Simulation summary

DFT-PBE gives LaY5Al2O12 in Cm (remark: doubtful) a hole conductivity effective mass (directional harmonic mean) of 1.931 m0.
GLLB-SC gives a freestanding sheet of Mo$_{2}$SSe$_{3}$ a hole conductivity effective mass (directional harmonic mean) of 0.595 m0.
rev-vdW-DF2 gives beta-mercury(I) molybdate (+1.6% strain applied along the [001] axis) a hole conductivity effective mass (directional harmonic mean) of 0.802 m0.
DFT (LDA) gives Pb3SnO4 in Pm (+2% biaxial strain in the (001) plane, other dimensions held) a hole conductivity effective mass (directional harmonic mean) of 0.794 m0, a strain energy of 5.818 meV atom⁻¹ and a mean in-plane stress (negative in compression) of 2.517 GPa.
PBE+D3(BJ) gives Mo$_{3}$S$_{8}$W in Imm2 (biaxial ε$_{∥}$ = +1.6%, (010) plane) a hole conductivity effective mass (directional harmonic mean) of 0.636 m0, a strain energy of 7.350 meV atom⁻¹ and a mean in-plane stress (negative in compression) of 4.348 GPa.
GLLB-SC gives ClCuGaP in I2$_{1}$2$_{1}$2$_{1}$ (biaxial ε$_{∥}$ = -1.5%, (001) plane) a hole conductivity effective mass (directional harmonic mean) of 0.612 m0.
PBE+D3(BJ) gives Al$_{3}$InN$_{4}$ in Cm (+0.5% strain applied along the [001] axis) (remark: doubtful) a hole conductivity effective mass (directional harmonic mean) of 0.802 m0.
BLYP gives Al$_{3}$As$_{3}$Ga$_{2}$P$_{2}$ in Cm a hole conductivity effective mass (directional harmonic mean) of 0.189 m0.
DFT-r2SCAN predicts that Al$_{2}$N$_{3}$Sc in P6$_{3}$mc (lattice fixed to that of GaAl$_{2}$N$_{3}$) has a hole conductivity effective mass (directional harmonic mean) of 1.714 m0.
MS2 predicts that Sc2In2BN5 in Cm (remark: doubtful) has a hole conductivity effective mass (directional harmonic mean) of 0.758 m0.
DFT-PBEsol gives a sheet of In3GaSe3S (+0.75% biaxial strain in its plane) (remark: doubtful) a hole conductivity effective mass (directional harmonic mean) of 6.021 m0.
vdW-DF-C09 predicts that collinsite (Ca$_{2}$H$_{4}$MgO$_{10}$P$_{2}$) (+2% biaxial strain parallel to (001), zero out-of-plane strain) has a hole conductivity effective mass (directional harmonic mean) of 3.106 m0.
GLLB-SC gives α-trilithium antimonide a hole conductivity effective mass (directional harmonic mean) of 0.488 m0.
DFT-PBE predicts that hafnium(IV) sulfide in Fd-3m (biaxial ε$_{∥}$ = +1%, (111) plane) has a hole conductivity effective mass (directional harmonic mean) of 0.494 m0, a strain energy of 1.338 meV atom⁻¹ and a mean in-plane stress (negative in compression) of 1.006 GPa.
DFT-PBE predicts that GePt$_{2}$SiTi$_{2}$ in P-4m2 (biaxial ε$_{∥}$ = +0.8%, (001) plane) has a hole conductivity effective mass (directional harmonic mean) of 0.688 m0, a strain energy of 1.227 meV atom⁻¹ and a mean in-plane stress (negative in compression) of 1.472 GPa.
DFT-PBE gives C$_{2}$Na$_{2}$Pt in P-3m1 (remark: doubtful) a hole conductivity effective mass (directional harmonic mean) of 0.531 m0.
rSCAN gives O$_{8}$SiSn$_{3}$ in Immm (biaxial ε$_{∥}$ = +2.25%, (001) plane) a hole conductivity effective mass (directional harmonic mean) of 1.503 m0.
MS2 gives a freestanding sheet of molybdenum(IV) telluride (biaxially strained in plane by +1%) a hole conductivity effective mass (directional harmonic mean) of 0.638 m0, a strain energy of 2.361 meV atom⁻¹ and a mean in-plane stress (σ$_{xx}$ + σ$_{yy}$)/2 (negative in compression) of 1.071 N/m.
RPBE+D3 gives AsIn$_{2}$P in Pm (remark: doubtful: the gap is so narrow that the bands may be inverted) a hole conductivity effective mass (directional harmonic mean) of 0.059 m0.
GLLB-SC predicts that MgO$_{2}$Zn in Cm (biaxial ε$_{∥}$ = +2%, (010) plane) has a hole conductivity effective mass (directional harmonic mean) of 1.192 m0.
BLYP gives dialuminum tritelluride in R3 (shear strain of +4.5% between the [1-100] and [0001] directions) (remark: doubtful) a hole conductivity effective mass (directional harmonic mean) of 0.507 m0.
DFT-r2SCAN gives strontium titanium trioxide in P4mm (biaxial ε$_{∥}$ = -0.8%, (001) plane) (remark: doubtful) a hole conductivity effective mass (directional harmonic mean) of 1.182 m0.
DFT-PBEsol gives Rb2CsScF6 in I4/m (remark: doubtful) a hole conductivity effective mass (directional harmonic mean) of 3.489 m0.
DFT-PBEsol predicts that Al$_{2}$Ga$_{2}$GeO$_{8}$ in C2/m has a hole conductivity effective mass (directional harmonic mean) of 3.564 m0, a VRH shear modulus G of 83.82 GPa, a Hill-averaged Young's modulus of 216.7 GPa, a Hill-averaged Poisson ratio of 0.293 and a longitudinal sound speed in the polycrystalline material of 7.745 km s⁻¹.
PBE+D3(BJ) gives BiCdClO$_{2}$ in P2$_{1}$/m (+1% strain applied along the [001] axis) (remark: doubtful) a hole conductivity effective mass (directional harmonic mean) of 2.027 m0.
DFT-PBE predicts that Ge2Ta2O7 in Fd-3m (remark: doubtful) has a hole conductivity effective mass (directional harmonic mean) of 2.471 m0.
DFT-PBEsol predicts that Ca$_{2}$O$_{8}$TeW in I-4 (-3% biaxial strain parallel to (100), zero out-of-plane strain) (remark: doubtful) has a hole conductivity effective mass (directional harmonic mean) of 2.637 m0.
r2SCAN+rVV10 predicts that spinel MnCr2S4 in Fd-3m (remark: not the ground state) has a hole conductivity effective mass (directional harmonic mean) of 1.021 m0 and a maximum site-projected spin moment of 4.129 Bohr magnetons. When it is measured, the ordered moment is 4.7 μB (for Mn, at 4.2 K, by neutron diffraction).
DFT-PBEsol gives C$_{5}$GeSi$_{4}$ in P3m1 a hole conductivity effective mass (directional harmonic mean) of 0.561 m0.
DFT-PBE predicts that Ca$_{2}$O$_{6}$SnTi in P4/mmm (external pressure of 9 GPa) has a hole conductivity effective mass (directional harmonic mean) of 1.149 m0.
DFT-PBEsol gives sodium tellurate(IV) in Pma2 (uniaxial strain ∥ [100]: +1.5%, transverse dimensions constant) a hole conductivity effective mass (directional harmonic mean) of 1.812 m0, a strain energy of 1.048 meV atom⁻¹ and a uniaxial stress (tension positive) of 1.387 GPa.
DFT-PBE predicts that MoO$_{12}$W$_{3}$ in Pmm2 (remark: doubtful: the gap is so narrow that the bands may be inverted) has a hole conductivity effective mass (directional harmonic mean) of 1.611 m0.